CsRbLi$_{2}$ZrSe$_{4}$ (space group P2) / PBEsol (remark: without LO-TO splitting) / highest Γ-point phonon frequency: 407 cm⁻¹
Sn$_{5}$C$_{4}$Si$_{3}$ (space group P3m1) / PET-MAD-S 1.6 (machine-learned potential) / enthalpy of formation: 0.53 eV atom⁻¹
CdHgTe$_{2}$ (space group R3m) / PET-MAD-S 1.6 (machine-learned potential) (remark: without LO-TO splitting) / highest Γ-point phonon frequency: 147 cm⁻¹
Cs2LaBiS4 (space group P2/m) / r2SCAN / theoretical minimum direct energy gap: 2.534 eV
SrAg$_{4}$Zn (space group P$\bar{6}$m2) / PET-OMat-S (machine-learned potential) / cell volume per atom: 21.9 Å^3/atom
YGe$_{3}$ (space group Cmcm), uniaxial strain ε = -2% along [010] / WC / DOS near E$_{F}$ (about ±0.2 eV): 0.324 states/eV per atom
NiNbP$_{2}$ (space group P6$_{3}$/mmc) / HSE06 / DOS near E$_{F}$ (about ±0.2 eV): 0.303 states/eV per atom
ZrW$_{2}$S$_{2}$Se$_{4}$ (space group P$\bar{3}$m1) / r²SCAN+rVV10 / min. optical phonon freq. at Γ (imag. as negative): 22.69 cm⁻¹
CaSe$_{2}$ (space group C2/c), in the SrSe$_{2}$ lattice / r2SCAN / theoretical E$_{gap}$: 0.81 eV
AuBeAs (space group P6$_{3}$mc) / PET-MAD-S 1.6 (machine-learned potential) / cell volume per atom: 17.5 Å^3/atom
Ti$_{6}$Cd$_{2}$Cu (space group Fmmm) / MACE-MPA-0 (machine-learned potential) / Debye temperature from elastic constants: 320.3 K
TiZn$_{2}$Si (space group P4/mmm) / MACE-MPA-0 (machine-learned potential) / cell volume per atom: 14.3 Å^3/atom
Ga$_{4}$PAs$_{3}$ (space group Amm2), in the In$_{4}$PAs$_{3}$ lattice / optB88-vdW / theoretical E$_{gap}$: 0.00 eV; vs experiment: Ga4PAs3 (alloy, F-43m): band gap = 1.72 eV (film, photoluminescence)
Al$_{3}$P$_{2}$As (space group I$\bar{4}$m2) / PBEsol / direction-averaged hole mass m$_{h}$ (harmonic mean): 0.306 mₑ / Voigt–Reuss–Hill shear modulus: 43.62 GPa / E$_{VRH}$: 111.1 GPa / C$_{11}$: 149.2 GPa / C$_{12}$: 34.78 GPa
Sc$_{4}$HfTaCo$_{6}$ (space group I4/mmm) / r²SCAN+rVV10 / DOS near E$_{F}$ (about ±0.4 eV): 0.389 states/eV per atom / spin polarisation of the electronic states near the Fermi level: 53.78 % / largest local magnetic moment (spin contribution): 1.217 μ_B
Ba$_{4}$SeTe$_{3}$ (space group Pmmm), -2.4% equibiaxial strain in (001), other strain components zero / r²SCAN+D4 / min. optical phonon freq. at Γ (imag. as negative): 39.98 cm⁻¹ / orientationally averaged electronic relative permittivity ε$_{r}$,∞: 5.396 / long-wavelength refractive index n$_{∞}$ averaged over polarisation directions: 2.323